DFT-PBE predicts that KBiSn2O6 (potassium bismuth tin oxide) in Amm2, no. 38 (-1% uniaxial deformation along [010]) has a length of lattice vector a of 8.276 angstrom, a unit-cell parameter b of 5.754 angstrom, a length of lattice vector c of 5.945 angstrom, a density of 6.821 g/cm3, a mean NN distance of 2.151 angstrom and a shortest center-to-vertex distance in the K coordination polyhedron of 2.877 angstrom.
DFT-PBEsol gives CdTe (cadmium telluride) in P6_422, no. 181 (+2% uniaxial deformation along [0001]) a length of lattice vector a of 4.496 angstrom, a length of lattice vector c of 10.49 angstrom, a density of 6.508 g/cm3, a mean NN distance of 2.848 angstrom, a shortest center-to-vertex distance in the Te coordination polyhedron of 2.848 angstrom and a largest Te–ligand distance in the first coordination shell of 2.848 angstrom. In the lab, unstrained CdTe (F-43m) shows a density of 5.86 g/cm³ (300 K).
DFT-PBE gives Tl in P6_3/mmc, no. 194 (+0.5% isotropic strain within the (0001) plane) a length of lattice vector a of 3.635 angstrom and a largest Tl–ligand distance in the first coordination shell of 3.635 angstrom. As measured, unstrained Tl (hexagonal, P63/mmc) has a = 3.45, c = 5.514 Å.
DFT-PBE predicts that CaSn intermetallic in Cmcm, no. 63 (-2% uniaxial deformation along [001]) has a length of lattice vector a of 4.844 angstrom, a unit-cell parameter b of 11.66 angstrom, a length of lattice vector c of 4.303 angstrom, a density of 4.340 g/cm3, a mean NN distance of 3.098 angstrom and a shortest center-to-vertex distance in the Ca coordination polyhedron of 3.262 angstrom. Measurements on CaSn (base-centered orthorhombic Cmcm) find a = 4.81, b = 11.54, c = 4.35 Å (single crystal, single-crystal X-ray diffraction, on the paper's own axes).
DFT-r2SCAN predicts that defect chalcopyrite ZnGa2S4 in I-4 (-2% biaxial strain in the (001) plane) has a length of lattice vector a of 5.201 angstrom, a length of lattice vector c of 10.59 angstrom, a density of 3.863 g/cm3, a mean NN distance of 2.286 angstrom, a shortest center-to-vertex distance in the Ga coordination polyhedron of 2.279 angstrom and a largest Ga–ligand distance in the first coordination shell of 2.282 angstrom. As measured, unstrained ZnGa2S4 (defect chalcopyrite, I-4) has a = 5.274, c = 10.44 Å (298 K, structure assignment uncertain) and a density of 3.8 g/cm³ (structure uncertain).
PBE+U predicts that KEu2GaP2 (potassium europium gallium phosphide) in Ibam, no. 72 has a length of lattice vector a of 6.406 angstrom, a unit-cell parameter b of 16.59 angstrom and a length of lattice vector c of 6.138 angstrom.
DFT-PBEsol gives GeN4Si2 in Pm, no. 6 a length of lattice vector a of 7.758 angstrom, a unit-cell parameter b of 2.967 angstrom, a length of lattice vector c of 7.766 angstrom, a density of 3.957 g/cm3, a mean NN distance of 1.754 angstrom and a β angle of the conventional unit cell of 119.8 degrees.
DFT-PBEsol gives rutile NiF2 in P42/mnm (+0.8% biaxial strain in the (001) plane) a length of lattice vector a of 4.671 angstrom, a length of lattice vector c of 3.017 angstrom, a density of 4.878 g/cm3, a mean NN distance of 1.996 angstrom, a shortest center-to-vertex distance in the F coordination polyhedron of 1.996 angstrom and a largest F–ligand distance in the first coordination shell of 1.996 angstrom. In experiments on unstrained NiF2 (P42/mnm), the density is 4.72 g/cm³ (pycnometry in benzene). In experiments on unstrained NiF2 (rutile, P42/mnm), a = 4.65, c = 3.08 Å.
DFT-r2SCAN predicts that ordered AlP0.5As0.5 in P3m1, no. 156 (-0.75% isotropic strain within the (0001) plane) has a length of lattice vector a of 3.914 angstrom, a length of lattice vector c of 19.40 angstrom, a density of 3.095 g/cm3, a mean NN distance of 2.391 angstrom, a shortest center-to-vertex distance in the Al coordination polyhedron of 2.372 angstrom and a largest Al–ligand distance in the first coordination shell of 2.454 angstrom.
DFT-PBEsol gives Au6CSi2 in P-62m, no. 189 (4 GPa) a length of lattice vector a of 7.638 angstrom, a length of lattice vector c of 2.773 angstrom, a density of 14.81 g/cm3, a mean NN distance of 2.452 angstrom, a shortest center-to-vertex distance in the C coordination polyhedron of 2.221 angstrom and a largest C–ligand distance in the first coordination shell of 2.221 angstrom.
DFT-PBE gives Hf2Ti3N5 in R-3m (-0.5% uniaxial strain along [0001]) a length of lattice vector a of 3.104 angstrom, a length of lattice vector c of 37.54 angstrom, a density of 9.077 g/cm3, a mean NN distance of 2.176 angstrom, a shortest center-to-vertex distance in the Ti coordination polyhedron of 2.147 angstrom and a largest Ti–ligand distance in the first coordination shell of 2.172 angstrom.
DFT-PBE predicts that ordered Hf0.25Ti0.75 in P4/mmm, no. 123 has a length of lattice vector a of 2.998 angstrom, a length of lattice vector c of 8.316 angstrom, a density of 7.155 g/cm3, a mean NN distance of 2.924 angstrom, a shortest center-to-vertex distance in the Ti coordination polyhedron of 2.899 angstrom and a largest Ti–ligand distance in the first coordination shell of 3.042 angstrom.
DFT-PBEsol predicts that AgMnO2 (silver manganese oxide) in Cmcm, no. 63 (+2% isotropic strain within the (001) plane) has a length of lattice vector a of 2.946 angstrom, a unit-cell parameter b of 5.576 angstrom, a length of lattice vector c of 12.23 angstrom, a density of 6.444 g/cm3, a mean NN distance of 1.975 angstrom and a shortest center-to-vertex distance in the Ag coordination polyhedron of 2.068 angstrom.
DFT-PBEsol gives CuAu-I ordered InGaAs2 in P-4m2 a length of lattice vector a of 4.146 angstrom, a length of lattice vector c of 5.900 angstrom, a density of 5.476 g/cm3 and a mean NN distance of 2.512 angstrom.
DFT-PBEsol gives Ti4Hf4CN7 in Amm2 (at 5 GPa) a length of lattice vector a of 4.353 angstrom, a unit-cell parameter b of 8.713 angstrom, a length of lattice vector c of 8.715 angstrom, a density of 10.20 g/cm3, a mean NN distance of 2.141 angstrom and a shortest center-to-vertex distance in the Hf coordination polyhedron of 2.149 angstrom.
DFT (LDA) gives Mn6PtNiN2 in P4/mmm (-2.4% biaxial strain in the (001) plane) a length of lattice vector a of 3.576 angstrom, a length of lattice vector c of 7.407 angstrom, a density of 10.72 g/cm3, a mean NN distance of 1.949 angstrom, a shortest center-to-vertex distance in the N coordination polyhedron of 1.788 angstrom and a largest N–ligand distance in the first coordination shell of 1.868 angstrom.
DFT-r2SCAN predicts that Rb2CsScF6 in I4/m has a length of lattice vector a of 6.497 angstrom, a length of lattice vector c of 9.703 angstrom, a density of 3.753 g/cm3 and a mean NN distance of 2.273 angstrom.
DFT (LDA) gives alpha-Ge3N4 (+1% isotropic strain within the (0001) plane) a length of lattice vector a of 8.246 angstrom, a length of lattice vector c of 5.865 angstrom, a density of 5.268 g/cm3, a mean NN distance of 1.826 angstrom, a shortest center-to-vertex distance in the N coordination polyhedron of 1.819 angstrom and a largest N–ligand distance in the first coordination shell of 1.844 angstrom. When unstrained Ge3N4 (P31c) is measured, a = 8.202, c = 5.941 Å (powder). When unstrained Ge3N4 (α, P31c) is measured, the density is 5.25 g/cm³.
DFT-PBEsol predicts that CN4Nb4SiTa4 in C222, no. 21 (-4.5% isotropic strain within the (001) plane) has a length of lattice vector a of 6.023 angstrom, a unit-cell parameter b of 8.455 angstrom, a length of lattice vector c of 6.665 angstrom, a density of 11.66 g/cm3, a mean NN distance of 2.083 angstrom and a shortest center-to-vertex distance in the C coordination polyhedron of 2.096 angstrom.
DFT (LDA) gives Pb3HfNb2O9 (lead hafnium niobium oxide) in Cmmm, no. 65 a length of lattice vector a of 5.725 angstrom, a unit-cell parameter b of 17.05 angstrom, a length of lattice vector c of 4.032 angstrom, a density of 9.534 g/cm3, a mean NN distance of 2.167 angstrom and a shortest center-to-vertex distance in the O coordination polyhedron of 1.984 angstrom.
DFT-PBE gives HfNbTi2Si4 (hafnium niobium titanium silicide) in Pmm2, no. 25 a length of lattice vector a of 3.663 angstrom, a unit-cell parameter b of 7.593 angstrom, a length of lattice vector c of 4.529 angstrom, a density of 6.319 g/cm3, a mean NN distance of 2.627 angstrom and a shortest center-to-vertex distance in the Ti coordination polyhedron of 2.617 angstrom.
DFT-PBE predicts that SrTi2HfO6 (strontium titanium hafnium oxide) in R32, no. 155 (1.5 GPa) has a length of lattice vector a of 5.581 angstrom, a length of lattice vector c of 13.13 angstrom, a density of 6.439 g/cm3, a mean NN distance of 2.024 angstrom, a shortest center-to-vertex distance in the Hf coordination polyhedron of 2.040 angstrom and a largest Hf–ligand distance in the first coordination shell of 2.040 angstrom.
DFT-PBE gives Dy2O2Te in I4/mmm, no. 139 a length of lattice vector a of 3.951 angstrom, a length of lattice vector c of 12.69 angstrom, a density of 8.123 g/cm3 and a mean NN distance of 2.502 angstrom. As measured, it has a = 3.921, c = 12.39 Å (powder X-ray diffraction).
DFT-PBEsol gives ordered Si0.5Ge0.5 in R-3m, no. 166 (+0.5% isotropic strain within the (0001) plane) a length of lattice vector a of 3.952 angstrom, a length of lattice vector c of 19.18 angstrom, a density of 3.868 g/cm3, a mean NN distance of 2.381 angstrom, a shortest center-to-vertex distance in the Ge coordination polyhedron of 2.415 angstrom and a largest Ge–ligand distance in the first coordination shell of 2.464 angstrom.